HSE06 predicts that Ca2 Co1 Pt3 [#166] (remark: not the ground state) has a volume of 18.3 Å³/atom. r2SCAN gives Al2 Nb3 [#127] (pressure: 20 GPa) a density of states within about 0.2 eV of the Fermi level of 0.342 states/eV per atom. PET-OMat-S (machine-learned potential) predicts that Hf4O5 [I4/m] (remark: without LO-TO splitting) has a highest zone-center phonon of 479 cm-1. HSE06 predicts that MgGaSiN3 [Cc] (+1% biaxial strain in the (001) plane) has a lattice constant a of 9.594 Å, a lattice constant b of 5.546 Å, a lattice constant c of 4.949 Å, a density of 4.140 g/cm³, a mean distance to the nearest neighbour of 1.829 Å and a shortest distance from Si to its first shell of neighbours of 1.722 Å. LDA gives Al1 Ni6 Ti1 [#25] a density of states within about 0.2 eV of the Fermi level of 0.799 states/eV per atom. r2SCAN predicts that Cu1 Mg1 Rb1 S2 [#67] has a shear modulus (Hill average) of 10.53 GPa, a Young's modulus (Hill average) of 27.86 GPa, a Poisson's ratio (Hill average) of 0.323, a longitudinal speed of sound in a polycrystal of 3.522 km/s and a transverse speed of sound in a polycrystal of 1.801 km/s. PBEsol gives Ca1 Ge1 Pd3 [#74] a lowest optical phonon at the zone centre (negative if imaginary) of 63.40 cm⁻¹. PET-OMAD-S (machine-learned potential) predicts that Br6 Mg1 Sb1 Tl1 [#149] has a bulk modulus of 17 GPa. PBEsol gives K1 Nb1 O3 [#221] (+3% [001] uniaxial strain, lateral dimensions fixed) (remark: doubtful: two programs disagree under PBEsol) an extinction coefficient at 193 nm of 0.587. r2SCAN predicts that Cd2 Hg1 Mg2 Te5 [#8] (-2% (001) biaxial strain) has an electron effective mass of 0.13 m_e. HSE06 gives Al1 O8 Rb1 Se2 [#164] a calculated band gap of 5.08 eV. LDA predicts that L1₁-ordered PtCu has an elastic Debye temperature of 341.9 K. As measured, it has a Debye temperature of 314 K (from the low-temperature heat capacity, on a sample with 50.44 at.% Pt). MACE-MPA-0 (machine-learned potential) predicts that As2 Eu1 Pd2 Sr1 [#44] has a volume of 23.2 Å³/atom. DD-RSH-CAM predicts that wolframite-type GaTaO4 [P2/c] has a calculated band gap of 6.45 eV. As measured, GaTaO4 (P2/c) has a band gap of 4.61 eV (powder, diffuse reflectance). CHGNet 0.3.0 (machine-learned potential) gives alpha-TiAu (under uniaxial strain of +1.6% in the [001] direction) (remark: doubtful: it relaxed to a cell whose proportions differ from the given one's by over 8%) an energy relative to the unstrained cell of 0.813 meV/atom and a uniaxial stress, positive in tension of 0.971 GPa. MS0 gives Lu1 N2 Y1 [#164] (-1.2% (0001) biaxial strain) a mean in-plane stress, positive in tension of -5.253 GPa. PBEsol predicts that cubic K2SnCl6 has a volume of 27.1 Å³/atom. Measurements on K2SnCl6 (Fm-3m) find a volume of 27.45 Å³/atom (diffraction). SevenNet-0 (machine-learned potential) predicts that As5 B2 Ga4 Sb1 [#156] has a shear modulus (Hill average) of 19.87 GPa, a Young's modulus (Hill average) of 54.20 GPa, an elastic constant C11 of 94.64 GPa, an elastic constant C12 of 44.32 GPa, an elastic constant C13 of 48.15 GPa and an elastic constant C33 of 135.9 GPa. LDA gives SnTi2SSe5 [P3m1] (remark: doubtful: it includes the strain energy of another functional's geometry) a formation energy of -0.93 eV/atom. PBEsol gives Ga7N2P5 [I-4m2] (+2.25% uniaxial strain along [001]) a calculated band gap of 0.22 eV. PBEsol predicts that Sc1 Te2 [#71] has a formation energy of -1.03 eV/atom. LDA gives Cl1 N3 [#36] (pressure: 4 GPa) a calculated smallest direct gap of 1.978 eV. GW (G0W0 from r2SCAN) gives Ca2 Hg1 O3 [#164] a calculated smallest direct gap of 2.894 eV. LAK predicts that Al2 O5 Si1 [#58] has a calculated smallest direct gap of 5.522 eV. In experiments on it, the band gap is 9.2 eV (andalusite, 300 K, normal-incidence specular reflectance). WC predicts that Ge3 Pb1 Si1 Sn1 [#8] (Cm chemical order, 57% hetero-pairs) (remark: doubtful: it includes the strain energy of another functional's geometry) has a formation energy of 0.17 eV/atom. rev-vdW-DF2 gives PbSiC2 [Pmm2] a volume of 15.7 Å³/atom. OFR2 gives hexagonal U3O8 (initial space group Amm2) (remark: doubtful: it includes the strain energy of another functional's geometry) an energy relative to the Cmmm structure of -7.22 meV/atom. MACE-MPA-0 (machine-learned potential) gives Ge2 Pd1 Ta2 [#12] a formation energy of -0.25 eV/atom. MACE-MPA-0 (machine-learned potential) predicts that inverse Heusler Mn2CoGe [F-43m] (+3.6% uniaxial strain along [110]) has a volume of 12.1 Å³/atom. PBEsol predicts that Cu2 Se2 Sr1 [#164] (remark: without LO-TO splitting) has a highest zone-center phonon of 190 cm-1. HSE06 gives Li1 Se2 V1 [#160] (+1.5% (0001) biaxial strain) a lattice constant a of 3.426 Å, a lattice constant c of 19.97 Å, a density of 5.296 g/cm³, a mean distance to the nearest neighbour of 2.532 Å, a shortest distance from V to its first shell of neighbours of 2.498 Å and a longest distance from V to its first shell of neighbours of 2.505 Å. HSE06 predicts that C4H12Cl2CoN20 [#104] (pressure: 16 GPa) has a lowest optical phonon at the zone centre (negative if imaginary) of 72.18 cm⁻¹.